Crystal; Space group; System; Theory; Remark; Result; expt.
ordered NiSi0.5Ge0.5; Fm-3m; -; r2SCAN meta-GGA; -; "lattice constant a 5.737 Å; density 7.671 g/cm³; mean distance to the nearest neighbour 2.484 Å; shortest distance from Si to its first shell of neighbours 2.484 Å; longest distance from Si to its first shell of neighbours 2.484 Å"; -
Mg8SeTe7; Fmm2; +0.75% biaxial strain in the (100) plane; HSE06 hybrid DFT; -; "lattice constant a 8.982 Å; lattice constant b 18.23 Å; lattice constant c 12.87 Å; density 3.679 g/cm³; mean distance to the nearest neighbour 2.735 Å; shortest distance from Se to its first shell of neighbours 2.615 Å"; -
Pb2Se3; C2/c; -; DFT (PBEsol); -; "lattice constant a 9.913 Å; lattice constant b 6.452 Å; lattice constant c 8.968 Å; density 8.038 g/cm³; mean distance to the nearest neighbour 2.756 Å; β of the conventional cell 110.2 °"; -
BaP10Si7; P1; (001) biaxial strain, ε = -0.8%; HSE06 hybrid DFT; -; "lattice constant a 6.144 Å; lattice constant b 8.060 Å; lattice constant c 8.205 Å; density 2.939 g/cm³; mean distance to the nearest neighbour 2.287 Å; shortest distance from P to its first shell of neighbours 2.185 Å"; BaP10Si7 (P1): a = 6.154, b = 8.042, c = 8.14 Å (single crystal, single-crystal X-ray diffraction, on the paper's own axes)
C5H5NTe3; P-1; -; rVV10; -; "lattice constant a 4.515 Å; lattice constant b 7.243 Å; lattice constant c 13.60 Å; density 3.624 g/cm³; mean distance to the nearest neighbour 1.408 Å; shortest distance from N to its first shell of neighbours 1.360 Å"; -
Hf2MoO10W; Pm; -; r2SCAN meta-GGA; -; "lattice constant a 6.432 Å; lattice constant b 3.763 Å; lattice constant c 7.427 Å; density 7.360 g/cm³; mean distance to the nearest neighbour 1.881 Å; β of the conventional cell 90.89 °"; -
NiPdPt2Zr4; Pm; (001) biaxial strain, ε = -0.8%; r2SCAN meta-GGA; -; "lattice constant a 5.350 Å; lattice constant b 4.270 Å; lattice constant c 6.458 Å; density 10.36 g/cm³; mean distance to the nearest neighbour 2.727 Å; shortest distance from Pt to its first shell of neighbours 2.732 Å"; -
As4ReRh3; Pm; -; r2SCAN meta-GGA; -; "lattice constant a 5.683 Å; lattice constant b 3.527 Å; lattice constant c 6.252 Å; density 10.53 g/cm³; mean distance to the nearest neighbour 2.447 Å; β of the conventional cell 90.65 °"; -
ferberite (FeO4W); P2/c; -; r2SCAN meta-GGA; -; "lattice constant a 4.679 Å; lattice constant b 5.686 Å; lattice constant c 4.958 Å; density 7.646 g/cm³; mean distance to the nearest neighbour 1.894 Å; β of the conventional cell 90.20 °"; a = 4.742, b = 5.722, c = 4.971 Å (synchrotron powder XRD, on the paper's own axes), density = 7.51 g/cm³ (ferberite, 298 K)
UGeSe; I4/mmm; -; DFT (PBEsol); -; "lattice constant a 3.907 Å; lattice constant c 16.05 Å; density 10.57 g/cm³; mean distance to the nearest neighbour 2.818 Å; shortest distance from Se to its first shell of neighbours 2.846 Å; longest distance from Se to its first shell of neighbours 2.909 Å"; "a = 3.933, c = 16.966 Å (UGeTe type, X-ray powder diffraction); UGeSe (tetragonal, P4/nmm): density = 9.86 g/cm³ (calculated from X-ray lattice parameters)"
Cu2Mo2Nb3; R3m; 3 GPa; r2SCAN meta-GGA; -; "lattice constant a 2.766 Å; lattice constant c 49.72 Å; density 9.036 g/cm³; mean distance to the nearest neighbour 2.687 Å; shortest distance from Cu to its first shell of neighbours 2.497 Å; longest distance from Cu to its first shell of neighbours 2.766 Å"; -
Al5GaIn2N8; Cm; -; r2SCAN meta-GGA; -; "lattice constant a 11.85 Å; lattice constant b 3.208 Å; lattice constant c 11.21 Å; density 4.844 g/cm³; mean distance to the nearest neighbour 1.922 Å; β of the conventional cell 118.4 °"; -
BaGe2; P6/mmm; -; r2SCAN meta-GGA; -; "lattice constant a 4.483 Å; lattice constant c 4.885 Å; density 5.519 g/cm³; mean distance to the nearest neighbour 2.912 Å"; BaGe2 (orthorhombic BaSi2 type, Pnma): density = 5.14 g/cm³
Rh8V; I4/mmm; -; r2SCAN meta-GGA; -; "lattice constant a 8.050 Å; lattice constant c 3.779 Å; density 11.86 g/cm³; mean distance to the nearest neighbour 2.633 Å"; -
CdPbS2; P3m1; 2 GPa; r2SCAN meta-GGA; -; "lattice constant a 4.125 Å; lattice constant c 7.781 Å; density 5.557 g/cm³; mean distance to the nearest neighbour 2.585 Å; shortest distance from S to its first shell of neighbours 2.509 Å; longest distance from S to its first shell of neighbours 2.745 Å"; -
TiCr2; Fd-3m; -; r2SCAN meta-GGA; -; "lattice constant a 6.808 Å; density 6.394 g/cm³; mean distance to the nearest neighbour 2.545 Å; shortest distance from Cr to its first shell of neighbours 2.407 Å; longest distance from Cr to its first shell of neighbours 2.407 Å"; a = 6.943 Å (C15 Cu2Mg type, low-temperature phase)
CSi7; P-4m2; under uniaxial strain of +1.5% in the [110] direction; r2SCAN meta-GGA; -; "lattice constant a 3.670 Å; lattice constant c 10.39 Å; density 2.477 g/cm³; mean distance to the nearest neighbour 2.223 Å; shortest distance from C to its first shell of neighbours 2.083 Å; longest distance from C to its first shell of neighbours 2.083 Å"; -
NiAg6; R-3m; -; r2SCAN meta-GGA; -; "lattice constant a 4.527 Å; lattice constant c 19.41 Å; density 10.21 g/cm³; mean distance to the nearest neighbour 2.706 Å"; -
CrNi2Rh; F222; (001) biaxial strain, ε = +2.4%; r2SCAN meta-GGA; doubtful; "lattice constant a 5.231 Å; lattice constant b 5.233 Å; lattice constant c 7.136 Å; density 9.259 g/cm³; mean distance to the nearest neighbour 2.570 Å; shortest distance from Cr to its first shell of neighbours 2.570 Å"; -
InN3W; Pmc2_1; (001) biaxial strain, ε = +3%; DFT (PBEsol); doubtful; lattice constant a 3.677 Å; -
half-Heusler GeNiTi; F-43m; under uniaxial strain of +1.6% in the [111] direction; HSE06 hybrid DFT; -; "lattice constant a 5.621 Å; density 6.705 g/cm³; mean distance to the nearest neighbour 2.425 Å; shortest distance from Ni to its first shell of neighbours 2.425 Å; longest distance from Ni to its first shell of neighbours 2.461 Å; mean transverse strain -0.362 %"; unstrained GeNiTi (NiTiSi type, Pnma): density = 7.11 g/cm³ (293 K, X-ray density, X-ray diffraction)
SSeSn; P6_3mc; -; r2SCAN+rVV10; -; "lattice constant a 3.747 Å; lattice constant c 12.14 Å; density 5.168 g/cm³; mean distance to the nearest neighbour 2.631 Å"; -
C5H4N2O3Se2; P-1; 2 GPa; HSE06+D3; -; "lattice constant a 5.829 Å; lattice constant b 7.320 Å; lattice constant c 8.893 Å; density 2.857 g/cm³; mean distance to the nearest neighbour 1.247 Å"; -
ordered Mg0.4Zn0.6S; Imm2; under uniaxial strain of +0.5% in the [010] direction; HSE06 hybrid DFT; -; "lattice constant a 3.894 Å; lattice constant b 19.65 Å; lattice constant c 5.492 Å; density 3.200 g/cm³; mean distance to the nearest neighbour 2.369 Å; shortest distance from S to its first shell of neighbours 2.354 Å"; -